First-principles data

| compound | space group | functional | remark | result | experiment |
|---|---|---|---|---|---|
| V5CrRu2 | I4/mmm | DFT-r2SCAN | - | Re(ε) at 633 nm 7.0; ε_2 at 633 nm 32 | - |
| Ca2MgAg3 | P6_3/mmc | DFT-r2SCAN | - | unsigned quadrupole coupling constant (QCC) of Mg 1.89 MHz; highest nuclear quadrupole resonance frequency of magnesium 0.566 MHz; silver electric field gradient (V_zz) 4.94 ×10²¹ V/m²; η_Q(Ag) 0.91 | - |
| Ca2NiPd3Sn4 | P-4m2 | DFT-r2SCAN | - | resistivity × MFP, worst axis 37.0 ×10⁻¹⁶ Ω m² | - |
| Ti2Rh5Ge | Pbam | DFT-r2SCAN | - | N(E_F) 0.42 per eV per atom | - |
| Zr2RhGa8 | P4/mmm | DFT-r2SCAN | - | shortest Rh–Ga bond length 2.49 Å; shortest Ga–Ga distance 2.74 Å; shortest Zr–Ga bond length 2.88 Å | - |
| Ba2AmIrO6 | Fm-3m | DFT-r2SCAN | - | volume 14.9 Å³/atom | - |
| Pd3PtB2 | Pm | DFT-r2SCAN | - | computed bandgap energy 0.00 eV | - |
| Ti2Ru3Ge | Cmmm | DFT-HSE06 | - | computed bandgap energy 0.00 eV | - |
| Sc3RuIr2Ge3 | Amm2 | DFT-r2SCAN | - | mean Bader charge on scandium atoms 1.61 e; mean Bader charge on ruthenium atoms -0.71 e; mean Bader charge on iridium atoms -1.21 e; mean Bader charge on germanium atoms -0.57 e | - |
| NiPdTe3 | Pm | DFT-r2SCAN | - | formation enthalpy -0.20 eV/atom | - |
| BaIr2Al2 | P4/nmm | DFT-r2SCAN | metallic, and in good metals electrons carry most of the heat | Pugh ratio (K/G) 2.49; longitudinal sound velocity v_L 3.99 km s⁻¹; transverse sound velocity 2.04 km s⁻¹; average elastic wave velocity v_m 2.29 km s⁻¹; Debye temperature (Θ_D) 250 K; minimum phonon thermal conductivity 0.61 W/m·K | - |
| boron oxide-II | - | DFT-r2SCAN | - | K_0 174 GPa | bulk modulus 169.9 GPa (XRD equation of state) |